DFT results

We ran rSCAN on beta-silicon nitride (at 4 GPa, initial structure P63) (remark: doubtful: it includes the strain energy of another functional's geometry) and found that its enthalpy relative to the I-43d phase is -79.16 meV/atom.
We ran r2SCAN on cubic Co3PbN (space group No. 221) (remark: doubtful) and found that its atomic volume is 12.0 Å^3/atom.
When monoclinic lithium tetrachlorogallate (space group No. 12) is calculated with PBE+D3(BJ), the computed minimum vertical band gap is 3.267 eV.
When TaMoS2Se2 (space group P3m1) is calculated with rev-vdW-DF2, the electronic density of states near the Fermi level (within about 0.2 eV) is 0.434 states/eV per atom.
We ran PBEsol on orthorhombic Ag3LiS2 (space group No. 72) and found that its atomic volume is 20.7 Å^3/atom.
When trigonal HfSnSi2O8 (space group No. 143) is calculated with RPBE (remark: doubtful: it includes the strain energy of another functional's geometry), the heat of formation is -2.30 eV per atom.
When cubic manganese gallium nitride (space group No. 221) is calculated with MACE-MPA-0 (machine-learned potential), the atomic volume is 11.0 Å^3/atom. Experiment gives it a volume of 11.85 Å³/atom (diffraction).
When trigonal ordered CdSe0.5Te0.5 (space group No. 156) (biaxial ε∥ = +1.5%, (0001) plane) is calculated with HSE06, the computed minimum vertical band gap is 1.056 eV.
We ran PBEsol on cubic cobalt (space group No. 225) and found that its θD from the mean sound velocity is 544.9 K. As measured, Co (Fm-3m) has a Debye temperature of 410 K (cubic).
When rhombohedral germanium carbide (space group No. 166) is calculated with PBE (remark: doubtful: it includes the strain energy of another functional's geometry), the heat of formation is 0.50 eV per atom.
When Sn5Ge2Si5 (space group P3m1) is calculated with PBE, the atomic volume is 27.6 Å^3/atom.
When AgSnF6 (space group P-1) (+3% biaxial strain in the (001) plane) is calculated with LDA, the atomic volume is 13.8 Å^3/atom. When unstrained AgSnF6 (P-1) is measured, the volume is 14.73 Å³/atom (diffraction).